compound, space group, system, method, remark, result, measured
Ag2CdSiS4, Pmn21, -0.8% biaxial strain in the (010) plane, r2SCAN+D4, -, computed minimum direct band gap 1.558 eV, "unstrained Ag2CdSiS4 (Pmn21): band gap 2.56 eV (powder, diffuse reflectance)"
Co1 Mo1, P4/mmm, -, DFT-LDA, -, volume 12.2 Å³ per atom, -
Si3 Sr2 Zn1, Cm, lattice parameters set to Sr2ZnAl3 values, DFT (PBEsol), "doubtful: a control may not isolate what it is meant to, or may not be quite as described", "electronic DOS in a window of about ±0.2 eV centered on the Fermi energy 0.451 states/eV per atom; direction-averaged ωp 3.553 eV; product of resistivity and electron mean free path, averaged over directions 21.58 10⁻¹⁶ Ω m²", -
Al2 As3 Ga2 Sb1, Pmm2, "under biaxial strain of +1.5% in the (001) plane, other dimensions fixed", DFT (PBEsol), -, elastic strain energy 4.878 meV/atom; avg. in-plane stress (+ = tension) 2.083 GPa, -
Mg1 O4 Te1, I-4, -, HSE06 hybrid DFT, -, computed E_gap 5.06 eV, -
Hg2 Se3 Te1 Zn2, Cm, (001) in-plane biaxial strain of -2.4%, HSE06 hybrid DFT, -, computed minimum direct band gap 0.700 eV, -
Cu2 Nb1 S4 Tl1, Ama2, -, r2SCAN meta-GGA, -, frequency of the highest optical mode at Γ in the computed cell 441.7 cm-1, -
B2 RhGa, Pm-3m, -, r2SCAN meta-GGA, -, "electronic DOS in a window of about ±0.2 eV centered on the Fermi energy 0.391 states/eV per atom; mean Fermi speed 4.945 10⁵ m/s; direction-averaged ωp 5.271 eV; product of resistivity and electron mean free path, averaged over directions 14.38 10⁻¹⁶ Ω m²", -
Cu2 Ge1 S3, Cmc21, -, vdW-DF, doubtful, mh* (harmonic average over directions) 0.367 m₀, -
Ba1 Ga3 Rh1, I4mm, -, r2SCAN meta-GGA, -, "electronic DOS in a window of about ±0.2 eV centered on the Fermi energy 0.558 states/eV per atom; direction-averaged ωp 4.934 eV; unscreened plasma energy in the basal plane 5.411 eV; c-axis Drude plasma frequency 3.804 eV; product of resistivity and electron mean free path, averaged over directions 12.68 10⁻¹⁶ Ω m²; basal-plane ρλ 10.30 10⁻¹⁶ Ω m²", -
PdCo8, I4/mmm, +1% biaxial strain in the (001) plane, r2SCAN meta-GGA, -, total magnetic moment per atom 1.70 μB/atom, -
Ca2ClFAt2, P-4m2, -, HSE06+D3, -, computed E_gap 4.08 eV, -
Ge1 N4 Sn1 Zn2, I-4, +1% [001] uniaxial strain, r2SCAN meta-GGA, without LO-TO splitting, maximum zone-center phonon frequency (no LO-TO splitting) 718 cm-1, -
O5 Rb2 S1 Se1, P1, -, evGW0@r2SCAN, -, computed E_gap 7.35 eV, -
Al4 Ga1 Rh1 Sc1, P4/mmm, -, DFT-LDA, -, electronic DOS in a window of about ±0.2 eV centered on the Fermi energy 0.276 states/eV per atom, -
Fe1 Pt1 Rh1 V1, Pmmm, +0.5% [001] uniaxial strain, optB88-vdW, doubtful, total magnetic moment per atom 0.43 μB/atom, -
Al1 Ga3 P2 Sb2, Cmm2, -, PET-OMAD-S (machine-learned potential), -, E_f -0.22 eV atom⁻¹, -
LiIn5, P4/mmm, -, r2SCAN meta-GGA, -, E_f -0.10 eV atom⁻¹, -
Cu1 La1 Y1, Cmcm, -, MACE-MPA-0 (machine-learned potential), doubtful: it relaxed to a cell whose proportions differ from the given one's by over 8%; without LO-TO splitting, maximum zone-center phonon frequency (no LO-TO splitting) 132 cm-1, -
C1 K3 N4 Na1 Si1, Cm, -, DFT (PBEsol), doubtful, average high-frequency dielectric constant 3.217; static refractive index n(0) averaged over directions 1.794, -
Mo2 V1 W3, P4/mmm, -, MACE-MPA-0 (machine-learned potential), -, C44 98.39 GPa; Poisson's ratio (Voigt–Reuss–Hill average) 0.338; polycrystalline longitudinal sound velocity 5.896 km s⁻¹; shear sound speed (polycrystalline) 2.918 km s⁻¹; Debye temperature ΘD from the average sound velocity 391.0 K, -
Ag1 Cu3 Mg1 Sn1, R3m, -, optB86b-vdW, doubtful: it includes the strain energy of another functional's geometry, E_f -0.08 eV atom⁻¹, -
Ru2 Sn1 Zr1, Fm-3m, (001) in-plane biaxial strain of +1%, DFT (PBEsol), without LO-TO splitting, maximum zone-center phonon frequency (no LO-TO splitting) 214 cm-1, -
H1 La1 Se1 Te1, Pm, -, HSE06+D3, -, computed minimum direct band gap 2.522 eV, -
C1 Hf1 N3 Zr3, P3m1, -, r2SCAN-L, -, electronic DOS in a window of about ±0.2 eV centered on the Fermi energy 0.269 states/eV per atom, -
Cu3AlNi2, P3m1, -, DFT (PBEsol), -, incompressibility 168 GPa, -
Al1 P1 Se3, C2/m, -, r2SCAN+D3(BJ), -, computed E_gap 0.91 eV, -
lime (CaO), -, +1.5% [110] uniaxial strain, HSE06 hybrid DFT, -, computed minimum direct band gap 5.630 eV, "unstrained CaO (NaCl structure, Fm-3m): smallest direct gap 6.88 eV (2 K, at X)"
Nb1 Pd1 Pt1, Imm2, lattice parameters set to NbCoPd values, DFT (PBEsol), "doubtful: differences from other cells or methods may come from unequal k-meshes, smearings or other settings; without LO-TO splitting", maximum zone-center phonon frequency (no LO-TO splitting) 230 cm-1, -
Ge2 Ni1 Ru1 Sr1, I-4m2, -, r2SCAN meta-GGA, -, E_f -0.54 eV atom⁻¹, -
Ag1 Al1 Cu1 Te3, P1, lattice parameters set to AgMnAlTe3 values, r2SCAN meta-GGA, -, mean NN distance 2.666 Å; mean bond length between the Cu site and its 4 nearest neighbours 2.632 Å, -
Br6 Ir1 K1 Rb2, Fm-3m, -, PET-OMAD-S (machine-learned potential), -, volume 33.4 Å³ per atom, -